Within DFT (PBEsol), a (100)-oriented surface of Ge3Si (P-4m2, no. 115) (H-passivated thin film, t = 13.9 Å) is found to have a conduction band minimum below the vacuum level of 3.6 eV. A (100)-oriented surface of WMnCo2P2 (Pmn2_1, no. 31) (5.3 Å slab) was studied in DFT (PBEsol), where its specific surface energy equals 2.6 J/m^2. Within PBE+D3, a (0001)-oriented surface of corundum-type In2O3 (R-3c, no. 167) (4.8 Å slab) is found to have a conduction band minimum below the vacuum level of 4.5 eV. In experiments on In2O3 (Ia-3), the electron affinity is 4.5 eV. Neutral hydrogen in an interstitial position in Nb2CAs MAX phase (P6_3/mmc, no. 194) (32 atoms per supercell) was studied in rSCAN, where its average DOS within approximately ±0.4 eV of the Fermi level equals 0.336 states/eV per atom. MgZnTe2 (P3m1, no. 156) was studied in GLLB-SC, where its calculated band gap equals 2.2 eV. Within DFT (r2SCAN), a (010)-oriented surface of WMo3 (Immm, no. 71) (8.9 Å slab) is found to have an average DOS within approximately ±0.2 eV of the Fermi level of 0.807 states/eV per atom. Nickel incorporated on the zinc sublattice (site 1 of 2) in MgZn2O3 (P3m1, no. 156) (25% Ni-doped) was studied in PBEsol0 (remark: doubtful: the k-mesh, or the interpolation on it, may be too coarse), where its calculated maximum bandgap in the neighbourhood of the Fermi energy equals 0.246 eV, its calculated E_LUMO − E_HOMO equals 0.000 eV and its total spin moment per cell equals 2.079 μB. As measured, MgZn2O3 (alloy, P63mc) has a band gap of 3.99 eV (film, optical transmission). Within DFT (LDA), a sheet of Sb3GaSe4Te2 (Cm) (2 layers) (remark: doubtful) is found to have an ionization potential of 4.6 eV. A (100)-oriented surface of InCu3O2 (P2, no. 3) (9.1 Å slab) was studied in PBE+U, where its calculated band gap equals 0.0 eV. Within BLYP, the (100) surface of Ga3As2Sb (I-4m2) (8.4 Å film) is found to have an ionization potential of 4.3 eV. Within vdW-DF-cx, ZnSiN2 (R3m) is found to have a harmonic average of the effective mass of holes over crystal directions of 0.556 m_0. A 2D form of HfTe2 (P-3m1, no. 164) (3 ML) was studied in DFT (r2SCAN), where its work function Φ equals 4.8 eV. Cadmium incorporated on the zinc sublattice (next to 4 S) in Zn2SSe (P-4m2, no. 115) (1 out of 16) was studied in vdW-DF2 (remark: doubtful: it includes the strain energy of another functional's geometry), where its substitution energy equals 0.3 eV. Pb substituting for In in InGaTe2 (R-3m) (1 in 7) was studied in DFT (r2SCAN) (remark: doubtful: it includes the strain energy of another functional's geometry), where its substitution energy equals 0.2 eV. The neutral scandium vacancy in MgScGaO4 (R3m, no. 160) (28-atom supercell, referenced to the pure elements) was studied in DFT (PBEsol), where its defect formation energy equals 13.7 eV. A (100)-oriented surface of GeSi2N4 (P2_1/m, no. 11) (13.5 Å slab) was studied in RPBE+D3 (remark: doubtful: it includes the strain energy of another functional's geometry), where its specific surface energy equals 2.2 J/m^2. The neutral silicon vacancy (next to 6 Si, 4 Ti and 2 Zr) in ZrTi3Si8 (Amm2, no. 38) (36-atom supercell, referenced to the pure elements) was studied in revPBE (remark: doubtful: it includes the strain energy of another functional's geometry), where its defect formation energy equals 0.9 eV. Within EAM (force field), a (010)-oriented surface of Fe3Co (Cmmm, no. 65) (5.9 Å slab) is found to have a specific surface energy of 1.6 J/m^2. Within DFT (PBE), a (010)-oriented surface of TiPtSiGe (Pmc2_1, no. 26) (19.6 Å slab) is found to have an average DOS within approximately ±0.2 eV of the Fermi level of 0.659 states/eV per atom. TiSi (Cmmm, no. 65) was studied in AM05, where its average DOS within approximately ±0.2 eV of the Fermi level equals 0.598 states/eV per atom. Boron incorporated on the nitrogen sublattice (site 3 of 4) in WMoN2 (P3m1, no. 156) (25% B-doped) was studied in DFT (r2SCAN), where its average DOS within approximately ±0.4 eV of the Fermi level equals 0.315 states/eV per atom. A neutral indium-on-phosphorus antisite defect (next to 3 Al and 1 In) in In3AlP2Sb2 (R3m, no. 160) (32-atom supercell, referenced to the pure elements) was studied in DFT (PBE) (remark: doubtful: it includes the strain energy of another functional's geometry), where its defect formation energy equals 2.0 eV. Within DFT (PBE), boron incorporated on the silicon sublattice in alpha-cristobalite SiO2 (1 out of 8) is found to have an a-axis lattice constant of 4.988 Å, a length of lattice vector c of 6.875 Å, an average distance from the dopant site to its 4 nearest neighbors of 1.462 Å and a relative change in volume per atom of -5.710 %. Tin incorporated on the indium sublattice in CuPt-ordered InGaSb2 (25% Sn-doped) was studied in DFT (LDA), where its a-axis lattice constant equals 4.423 Å, its length of lattice vector c equals 21.86 Å, its average distance from the dopant site to its 4 nearest neighbors equals 2.818 Å and its relative change in volume per atom equals 1.592 %. Within DFT (PBEsol), Eu4SeS3 (Pm-3m, no. 221) is found to have a largest atomic spin magnetic moment of 6.545 μB and a ΔH_mix relative to EuS (Fm-3m) and EuSe (Fm-3m) of 14.77 meV per atom. Within DFT (r2SCAN), a (110)-oriented surface of Ag2Cu2Al (I4mm, no. 107) (8.4 Å slab) (remark: doubtful: it includes the strain energy of another functional's geometry) is found to have a specific surface energy of 1.2 J/m^2. Within DFT (PBEsol), the (11-20) surface of SrSi2 (R-3m) (3.9 Å film) is found to have an average nearest-neighbor distance of 2.529 Å, a slab thickness d between the centres of the outermost atoms of 2.271 Å and a shortest interatomic distance of 2.253 Å. A (100)-oriented surface of KCuS2 (Cmcm, no. 63) (5.4 Å slab) was studied in DFT (PBEsol), where its ionization potential equals 4.5 eV. Within DFT (PBE), neutral nitrogen in an interstitial position in C54 TiSi2 (Fddd, no. 70) (-3% biaxial strain in the (010) plane, 36-atom supercell) is found to have a maximum host-atom displacement of 0.343 Å. Gallium incorporated on the aluminum sublattice (site 2 of 2) in In3Al2NAs4 (Cm, no. 8) (1 out of 6) was studied in DFT (PBEsol), where its a-axis lattice constant equals 6.980 Å, its b-axis length equals 4.027 Å, its length of lattice vector c equals 16.76 Å, its average distance from the dopant site to its 4 nearest neighbors equals 2.456 Å and its relative change in volume per atom equals -0.032 %. Within vdW-DF-cx, neutral boron in an interstitial position in ZrTi3N4 (Cmmm, no. 65) (32 atoms per supercell) is found to have an average DOS within approximately ±0.4 eV of the Fermi level of 0.369 states/eV per atom. Within DFT (PBEsol), germanium incorporated on the phosphorus sublattice (next to 2 Al and 2 Ga) in Ga4Al4P3As5 (Pm, no. 6) (1 out of 6) is found to have a substitution energy of 1.7 eV.